PBE+D3 run on TiCl4 (P2_1/c, #14) finished: volume per atom = 29.8 Å³ per atom; vs experimental value: volume 29.62 Å³/atom (150 K, diffraction)
rev-vdW-DF2 run on GdRh2 (Fd-3m, #227) finished: formation energy from the elements = -0.73 eV atom⁻¹; vs experimental value: formation enthalpy -196.2 kJ/mol (powder, direct synthesis calorimetry)
PET-MAD (a learned potential that was trained on r2SCAN), at its own relaxed structure and not DFT's run on cubic BaTiO3 (Pm-3m, #221) finished: volume per atom = 12.7 Å³ per atom; vs experimental value: volume 12.86 Å³/atom (diffraction)
LDA run on NdGaO3 (Pnma) (remark: without LO-TO splitting) finished: top zone-centre optical mode = 696 1/cm
PBEsol run on cubic BaF2 (Fm-3m, #225) (remark: of the electrons alone, at long wavelengths) finished: refractive index = 1.55, optical birefringence = 0.000; vs experimental value: refractive index 1.46 (infrared optical material)
PBE+U run on spessartine garnet Mn3Al2Si3O12 finished: formation energy from the elements = -2.87 eV atom⁻¹; vs experimental value: formation enthalpy -5695 kJ/mol (polycrystal)
G0W0 from r2SCAN, plus r2SCAN's shift by spin-orbit coupling run on CsYHgSe3 (Cmcm), on the r2SCAN+rVV10 structure finished: computed band gap = 2.74 eV; vs experimental value: band gap 2.54 eV (single crystal, (001) face, single-crystal optical absorption)
r2SCAN+D4 run on gamma-CuBr (F-43m, #216) finished: ω_TO(Γ) = 139 1/cm; vs experimental value: zone-centre TO phonon 135 cm⁻¹ (zincblende, 40 K)
PET-MAD (a learned potential that was trained on r2SCAN), at its own relaxed structure and not DFT's run on alamosite (PbSiO3) finished: volume per atom = 15.0 Å³ per atom; vs experimental value: volume 14.79 Å³/atom (diffraction)
AM05 run on CuSe3Br (Pmna) finished: volume per atom = 26.5 Å³ per atom; vs experimental value: volume 24.80 Å³/atom (diffraction)
LAK run on LaB4 (P4/mbm, #127) finished: volume per atom = 11.4 Å³ per atom; vs experimental value: volume 11.21 Å³/atom (diffraction)
PBEsol run on Co2SiO4 (Pnma, #62) finished: a-axis length = 9.942 Å, b = 5.821 Å, unit cell dimension c = 4.828 Å; vs experimental value: a = 10.328, b = 6.019, c = 4.782 Å (diffraction, on the paper's own axes)